Computed values

Crystal; Space group; System; Functional; Remark; Result; experiment
TaReS4; -; sheet; PBEsol; -; calculated bandgap energy 1.4 eV; -
MgCd₃S₂Se₂; Cm, no. 8; under biaxial strain of -2% in the (001) plane; PW91; -; "mh* (harmonic average over directions) 0.295 m_e; strain energy 4.255 meV per atom; average in-plane stress (tensile positive) -1.245 GPa"; -
InGaAlSb3; Imm2; +1% uniaxial strain along [001]; PET-MAD-S 1.6 (machine-learned potential); -; frequency of the lowest Γ-point optical mode (negative values denote imaginary frequencies) 46.94 cm-1; -
epsilon-InSe; P6̄m2, no. 187; under biaxial strain of -0.8% in the (0001) plane; LDA; without LO-TO splitting; maximum zone-center phonon frequency (no LO-TO splitting) 234 cm-1; unstrained InSe (P-6m2): highest zone-centre phonon = 226 cm⁻¹ (Raman scattering)
niobium oxide Nb₂O₅; Pmmn, no. 59; -; MACE-MPA-0 (machine-learned potential); -; ΔHf -2.7 eV atom⁻¹; Nb2O5 (phase not stated): formation enthalpy = -462.96 kcal/mol (298 K)
ZnF2; P6222; -; PBEsol+D3; -; mh* (harmonic average over directions) 2.116 m_e; -
KCa₄AsO₃; P6̄m2, no. 187; under biaxial strain of -3% in the (101̄0) plane; PBE; -; "lattice constant c 4.484 Å; mass density 2.522 g cm⁻³; mean nearest-neighbour distance 2.358 Å; distance from arsenic to the closest atom in its first coordination shell 2.979 Å; maximum first-shell As–neighbour separation r_max 2.984 Å; strain perpendicular to the (101̄0) plane 2.223 %"; -
hafnium titanium vanadium oxide Hf₂TiVO₈; Cm, no. 8; -2.25% strain along [001], no Poisson relaxation; PBEsol; doubtful; mh* (harmonic average over directions) 5.518 m_e; -
indium sulfide In₂S₃; R3̄m, no. 166; -; HSE06@PBE; -; calculated bandgap energy 1.2 eV; In2S3 (β, I41/amd): band gap = 2.0 eV
ZrSn₃S₇Te; R3m, no. 160; -; SevenNet-0 (machine-learned potential); -; "elastic tensor component C44 12.00 GPa; isotropic Poisson ratio (VRH) 0.296; polycrystalline longitudinal sound velocity 3.292 km/s; isotropic aggregate VS 1.772 km/s; θD^el 200.8 K"; -
Rb2WTlF6; Fm-3m; -; MACE-MPA-0 (machine-learned potential); -; frequency of the lowest Γ-point optical mode (negative values denote imaginary frequencies) -87.23 cm-1; -
intermetallic ReFeNi₂; Pmmm, no. 47; -; MACE-MPA-0 (machine-learned potential); not the ground state; atomic volume 12 A^3/atom; -
TaMoAs₂I₂; Cm, no. 8; +2% strain along [010], no Poisson relaxation; PBE+D3(BJ); -; "strain energy 3.675 meV per atom; stress along the uniaxial loading direction (positive for tension) 2.665 GPa"; -
tantalum niobium nitride Ta₅NbN₆; P6̄, no. 174; -; BLYP; -; electronic density of states near the Fermi level (within about 0.4 eV) 0.136 states/eV per atom; -
iron nickel boride FeNiB₂; Pmc2₁, no. 26; +0.75% [001]/[010] shear strain; PBEsol; -; "strain energy 0.209 meV per atom; shear stress τ 1.173 GPa"; -
hexagonal GaN; -; -; GW (G₀W₀@LDA); -; calculated minimum vertical band gap 2.936 eV; band gap = 3.4 eV (hexagonal)
tantalum vanadium sulfide TaVS₅; Pmn2₁, no. 31; -; PBE; -; ΔHf -0.6 eV atom⁻¹; -
barium oxide BaO; P4/nmm, no. 129; -; r2SCAN; -; mh* (harmonic average over directions) 1.682 m_e; -
w-InN; -; (112̄0) in-plane biaxial strain of -2.25%, no out-of-plane cell relaxation; GFN1-xTB (tight binding); -; "strain energy 10.26 meV per atom; average in-plane stress (tensile positive) -4.415 GPa"; -
tin cadmium oxide SnCdO₂; P2₁/m, no. 11; -; PBE+D3(BJ); -; ΔHf -1.1 eV atom⁻¹; -
WSSe; P6̄m2, no. 187; -; HSE06@PBE; -; calculated minimum vertical band gap 1.523 eV; WSSe (alloy, P63/mmc): optical gap = 1.77 eV (1 layer, micro-photoluminescence peak)
spinel MgCr₂S₄; -; pressure: 5 GPa; PBE; -; incompressibility 104 GPa; -
tantalum silicide TaSi₂; I4/mmm, no. 139; -; r2SCAN; -; atomic volume 15 A^3/atom; TaSi2 (P6422): volume = 14.47 Å³/atom (diffraction)
tantalum oxide Ta₂O₅; I4/mmm, no. 139; -; r²SCAN+rVV10; -; calculated minimum vertical band gap 2.084 eV; Ta2O5 (Amm2): band gap = 4.0 eV (powder, diffuse reflectance)
ZnSiN₂; R3̄m, no. 166; under biaxial strain of -1% in the (0001) plane; PBEsol; -; atomic volume 8 A^3/atom; -
ordered Ge₁.₅Si₁.₅C; P3m1, no. 156; -; MS2; -; electronic density of states near the Fermi level (within about 0.2 eV) 0.258 states/eV per atom; -
aluminum yttrium oxide AlYO₃; P3m1, no. 156; -; r2SCAN; -; ΔHf -3.3 eV atom⁻¹; AlYO3 (perovskite, Pnma): formation enthalpy = -1813.4 kJ/mol, or -3.7589 eV/atom (298 K)
Nb6InPb; Pm-3; -; MACE-MPA-0 (machine-learned potential); -; ΔHf 0.0 eV atom⁻¹; -
NiRhAl2; P4/mmm; -; PBEsol; -; frequency of the lowest Γ-point optical mode (negative values denote imaginary frequencies) 154.4 cm-1; -
Ge₃Sn₂SiN₈; Pm, no. 6; -; PBEsol+D3(BJ); -; average electron effective mass 0.24 m_e; -
intermetallic Mo₂Ru₃Ag₃; Amm2, no. 38; +3.6% [001]/[010] shear strain; MACE-MPA-0 (machine-learned potential); -; "strain energy 2.297 meV per atom; shear stress τ 1.384 GPa"; -
InBN₂; P3m1, no. 156; -; r2SCAN; -; average electron effective mass 0.20 m_e; -